{"compound": "SiO2", "space_group": "C2/m", "method": "hybrid DFT (HSE06)", "theoretical E_gap [eV]": 8.12, "expt.": "SiO2 (amorphous, fused silica): band gap = 9.0 eV (298 K)"}
{"compound": "β-HgS", "system": "+1.2% [110] uniaxial strain", "method": "AM05", "theoretical E_gap [eV]": 0.00, "expt.": "HgS (F-43m): optical gap = 0.54 eV (film, absorption edge from transmission and reflection)"}
{"compound": "NbSeS", "space_group": "P3m1", "method": "MS0", "theoretical E_gap [eV]": 0.00}
{"compound": "AuLaTe2", "space_group": "Pc", "method": "revM06", "theoretical E_gap [eV]": 3.25}
{"compound": "MnMgTeO6", "space_group": "P312", "system": "4 GPa", "method": "PBEsol+DMFT", "remark": "not the ground state", "theoretical E_gap [eV]": 2.70}
{"compound": "Cs2AgCuBr6", "space_group": "I4/mmm", "system": "+3% biaxial strain in the (001) plane", "method": "hybrid DFT (HSE06)", "remark": "doubtful", "theoretical E_gap [eV]": 0.52}
{"compound": "Ir3Cr", "space_group": "Pm-3m", "system": "-0.75% [111] uniaxial strain", "method": "DFT (PBEsol)", "theoretical E_gap [eV]": 0.00}
{"compound": "AuRu2Y3", "space_group": "P4/mmm", "method": "HSEsol", "theoretical E_gap [eV]": 0.00}
{"compound": "C14H16Cl2N2O6", "space_group": "P-1", "system": "at 4 GPa", "method": "rVV10", "remark": "doubtful: the cell isn't fully relaxed", "theoretical E_gap [eV]": 1.28}
{"compound": "HgSn2Pb2S5", "space_group": "Cm", "system": "ordered, space group Cm, 50% unlike pairs", "method": "DFT (LDA)", "theoretical E_gap [eV]": 0.64}
{"compound": "KRhAu3C6N6", "space_group": "P312", "method": "DFT (PBEsol)", "theoretical E_gap [eV]": 0.00}
{"compound": "BiCoLa4Sb", "space_group": "Amm2", "system": "+1.5% [100] uniaxial strain", "method": "SOGGA11", "theoretical E_gap [eV]": 0.00}
{"compound": "GaCrF6", "space_group": "R-3", "system": "at the lattice parameters of CrAlF6", "method": "RS-DDH", "theoretical E_gap [eV]": 7.52}
{"compound": "Ba2ScSnO6", "space_group": "P4/mmm", "system": "P4/mmm order with 33% unlike pairs", "method": "TM", "theoretical E_gap [eV]": 0.00}
{"compound": "RuScBa2O6", "space_group": "Fm-3m", "method": "hybrid DFT (HSE06)", "remark": "not the ground state", "theoretical E_gap [eV]": 1.90}
{"compound": "MgTe", "space_group": "F-43m", "method": "HSE12s", "theoretical E_gap [eV]": 3.26, "expt.": "band gap = 3.5 eV (quoted in the Experimental column of Table 1)"}
{"compound": "TaNiF6", "space_group": "C2/m", "system": "at the lattice parameters of PdTaF6", "method": "rev-vdW-DF2", "theoretical E_gap [eV]": 0.19}
{"compound": "AlSb", "space_group": "Cm", "method": "hybrid DFT (HSE06)", "theoretical E_gap [eV]": 0.00, "expt.": "AlSb (sphalerite, F-43m): band gap = 1.58 eV (300 K, indirect)"}
{"compound": "NiPd2Si4", "space_group": "R-3m", "method": "hybrid DFT (HSE06)", "theoretical E_gap [eV]": 0.00}
{"compound": "CsZn4P2As", "space_group": "P4/mmm", "method": "hybrid DFT (HSE06)", "theoretical E_gap [eV]": 1.02}
{"compound": "ZnPbSi4N2", "space_group": "P-6m2", "method": "hybrid DFT (HSE06)", "theoretical E_gap [eV]": 0.00}
{"compound": "NbInO4", "space_group": "P2/c", "method": "DD-r2SCANH", "theoretical E_gap [eV]": 5.38}
{"compound": "ordered Hf0.75Zr0.25PdGe", "space_group": "Pm", "system": "under biaxial strain of +0.5% in the (001) plane", "method": "OFR2", "theoretical E_gap [eV]": 0.00}
{"compound": "Al2Ga2NP3", "space_group": "P3m1", "system": "+3% [0001] uniaxial strain", "method": "mTASK", "theoretical E_gap [eV]": 1.29}
{"compound": "H5NCl2", "space_group": "Imm2", "method": "HSE06+D3", "theoretical E_gap [eV]": 6.80}
{"compound": "LaTaO4", "space_group": "I41/a", "method": "HSE12s", "theoretical E_gap [eV]": 6.52}
{"compound": "Ba2SeH2", "space_group": "I4/mmm", "system": "-0.8% [100] uniaxial strain", "method": "DFT (PBEsol)", "theoretical E_gap [eV]": 1.97}
{"compound": "zinc blende AlN", "system": "+1.5% shear deformation between [110] and [001]", "method": "DD-RSH-CAM", "theoretical E_gap [eV]": 5.41, "expt.": "unstrained AlN (zincblende, F-43m): band gap = 5.4 eV (298 K)"}
{"compound": "BaAu2", "space_group": "P6/mmm", "method": "hybrid DFT (HSE06)", "theoretical E_gap [eV]": 0.00}
{"compound": "Sn2S3Se", "space_group": "P-1", "method": "r2SCAN+rVV10", "theoretical E_gap [eV]": 1.28}
{"compound": "SrBi2SnO6", "space_group": "R3", "method": "hybrid DFT (HSE06)", "remark": "doubtful: the cells may differ in a second way, such as a distortion that only some of them made, so their differences needn't come from the stated change", "theoretical E_gap [eV]": 4.17}
{"compound": "ordered In0.5Ga0.5Se0.5Te0.5", "space_group": "R3m", "method": "HSE06+D3(BJ)", "theoretical E_gap [eV]": 0.62}